CuC4N10H10Br2 (P-1): theory against experiment

Volume: calculated: r2SCAN+D3(BJ) 10.64 Å³/atom; r2SCAN+rVV10 10.51 Å³/atom; rVV10 10.84 Å³/atom; HSE06+D3(BJ) 10.77 Å³/atom | lab: 11.06 Å³/atom (295 K, diffraction)